- Ra2SrWO6 (I4/m): TASK calculated energy band gap 3.91 eV
- Cs3Ca2Br7 (I4/mmm): r2SCAN0 calculated energy band gap 6.62 eV
- TaI5 (P-1): HSE06 hybrid DFT calculated energy band gap 1.74 eV
- triclinic C2Li2O6Zn (P1, no. 1): HSE06 hybrid DFT calculated energy band gap 6.33 eV
- cubic IrLuTe (F-43m, no. 216): DFT (PBE) calculated energy band gap 0.00 eV
- triclinic As3K2SbTe2 (P-1, no. 2): r2SCAN meta-GGA calculated energy band gap 1.04 eV
- cubic Cl3KNi (Pm-3m, no. 221): r2SCAN+rVV10 calculated energy band gap 2.02 eV
- rhombohedral Be3F12Sc2 (R-3c, no. 167): PBE0 calculated energy band gap 10.26 eV
- tetragonal Ge2Lu2Sc (P4/mbm, no. 127): r2SCAN meta-GGA calculated energy band gap 0.00 eV
- tetragonal Sn2Te4Th (I-42d, no. 122): HSE06 hybrid DFT calculated energy band gap 1.11 eV
- K3Na2Mn5O10 (Pmmn): r2SCAN+U+rVV10 calculated energy band gap 2.26 eV
- tetragonal Ba4Cl4In2O5 (P4/mmm, no. 123): HSE06 hybrid DFT calculated energy band gap 2.70 eV
- LaCrGe3 (P63/mmc): DFT (PBE) calculated energy band gap 0.00 eV; vs experiment: band gap 0 eV (hexagonal, metallic, no gap)
- cubic ordered Cs0.5Rb0.5NiF3 (Fm-3m, no. 225): r2SCAN+U calculated energy band gap 4.77 eV
- rhombohedral Au3Ca2Zn14 (R3m, no. 160): r2SCAN meta-GGA calculated energy band gap 0.00 eV
- monoclinic BaBiF6 (C2, no. 5): GW (G0W0@HSE06) calculated energy band gap 4.13 eV
- cubic Ag2Se (Fd-3m, no. 227): DFT (PBE) calculated energy band gap 2.32 eV; vs experiment: Ag2Se (P212121): band gap 0.07 eV (approximate)
- BaCO3 (Pmmn): HSE06 hybrid DFT calculated energy band gap 6.47 eV
- NaErP2S6 (P-1): r2SCAN meta-GGA (remark: 4f levels left out) calculated energy band gap 2.92 eV
- monoclinic I2K3MnNaO3 (C2/m, no. 12): r2SCAN+rVV10 calculated energy band gap 1.86 eV
- orthorhombic BaBiSbZn2 (Pnma, no. 62): r2SCAN+D3 calculated energy band gap 0.00 eV
- monoclinic LiO4SrV (C2/m, no. 12): r2SCAN meta-GGA calculated energy band gap 3.93 eV
- monoclinic Ga4Hf4TaY (Pm, no. 6): r2SCAN meta-GGA calculated energy band gap 0.00 eV
- orthorhombic AcNaO2 (Pnma, no. 62): r2SCAN meta-GGA calculated energy band gap 3.32 eV
- trigonal Ba2LaNbO9Sc2 (P321, no. 150), non-spin-polarized: r2SCAN meta-GGA calculated energy band gap 3.47 eV
- orthorhombic Ca7Hg3N2 (Cmmm, no. 65): r2SCAN meta-GGA calculated energy band gap 0.00 eV
- ilmenite-type MnNiO3: r2SCAN+U calculated energy band gap 2.23 eV; vs experiment: MnNiO3 (rhombohedral, R-3): band gap 2.2 eV (nanostructure, UV-visible absorption)
- triclinic GeLi2O5Ti (P-1, no. 2): an optimally tuned hybrid with spin-orbit coupling calculated energy band gap 5.22 eV
- HfGeO4 (I41/a): DD-r2SCANH with spin-orbit coupling calculated energy band gap 7.28 eV
- cubic Cu4Se4Ti (P-43m, no. 215): HSE06 hybrid DFT calculated energy band gap 2.13 eV; vs experiment: smallest direct gap 1.35 eV (cubic, Cu-disordered, powder, UV-Vis spectrophotometry)
- rhombohedral Bi9In9Pb2 (R3m, no. 160): r2SCAN meta-GGA calculated energy band gap 0.00 eV
- orthorhombic F4RbSc (Cmcm, no. 63): r2SCAN+rVV10 calculated energy band gap 6.76 eV